Ga3AlSb2PN [Pm] was studied in r2SCAN+SOC, where its density of states within about 0.4 eV of the Fermi level equals 0.092 states/eV per atom and its energy of mixing from Ga3AlSb3N and Ga3AlP3N in the Pmm2 structure equals 14.33 meV/atom.
PtAg3 [No. 221] ((111) biaxial strain, ε = -1%) was studied in DFT-HSE06, where its density of states within about 0.2 eV of the Fermi level equals 0.253 states/eV per atom, its mean Fermi velocity equals 10.85 10⁵ m/s, its energy relative to the unstrained cell equals 2.087 meV/atom and its mean in-plane stress, positive in tension equals -2.184 GPa.
NaLaSe2 [No. 166] was studied in DFT-HSE06, where its volume equals 28.6 Å³/atom.
Within DFT-PBEsol, InAlSb2 [P4/mmm] is found to have a density of states within about 0.2 eV of the Fermi level of 0.615 states/eV per atom, a Drude plasma energy (mean over directions) of 9.474 eV, a Drude plasma energy (in the basal plane) of 9.877 eV, a Drude plasma energy (along c) of 8.611 eV, a resistivity times mean free path, ρλ (mean over directions) of 6.790 10⁻¹⁶ Ω m² and a resistivity times mean free path, ρλ (in the basal plane) of 6.404 10⁻¹⁶ Ω m².
ordered Ge0.5Si4.5C [No. 25] (+2.4% strain along [100], no Poisson relaxation) was studied in DFT-PBEsol, where its calculated band gap equals 0.00 eV.
Within PET-OMat-S (machine-learned potential), VTiCN [No. 10] is found to have a shear modulus (Hill average) of 175.7 GPa, a Young's modulus (Hill average) of 435.8 GPa, a Poisson's ratio (Hill average) of 0.240, a longitudinal speed of sound in a polycrystal of 9.642 km/s, a transverse speed of sound in a polycrystal of 5.639 km/s and an elastic Debye temperature of 882.9 K.
Within DFT-r2SCAN, CdHg4Se2Te3 [No. 119] is found to have a lattice constant a of 4.561 Å, a lattice constant c of 31.76 Å, a density of 7.317 g/cm³ and a mean distance to the nearest neighbour of 2.757 Å.
Within DFT-r2SCAN, V3Cu [No. 65] (at 10 GPa) is found to have a density of states within about 0.2 eV of the Fermi level of 0.827 states/eV per atom and a mean Fermi velocity of 3.598 10⁵ m/s.
Within DFT (LDA), Au3Ag2 [C2/m] is found to have a density of states within about 0.2 eV of the Fermi level of 0.258 states/eV per atom.
Within DFT (LDA), CsAgTe [No. 129] is found to have a calculated band gap of 0.69 eV.
BaCaGa [P4/nmm] was studied in PET-OMAD-S (machine-learned potential), where its bulk modulus equals 21 GPa.
tungsten thiotetrachloride [No. 2] was studied in r2SCAN+D3(BJ), where its lowest optical phonon at the zone centre (negative if imaginary) equals 42.97 cm⁻¹.
silver difluoride [No. 14] ((001) biaxial strain, ε = +0.5%) was studied in DFT-HSE06, where its density of states within about 0.2 eV of the Fermi level equals 0.398 states/eV per atom, its energy relative to the unstrained cell equals 0.079 meV/atom and its mean in-plane stress, positive in tension equals 0.126 GPa.
SnV3C2Ge2 [No. 25] was studied in DFT-PBEsol (remark: without LO-TO splitting), where its highest zone-center phonon equals 701 cm-1.
L12 Fe3Pt [Pm-3m] was studied in MACE-MPA-0 (machine-learned potential), where its volume equals 13.1 Å³/atom. Measurements on Fe3Pt (Pm-3m) find a volume of 12.97 Å³/atom (diffraction).
Within DFT-r2SCAN, Sr6PbO8 [Fm-3m] is found to have a calculated smallest direct gap of 2.189 eV.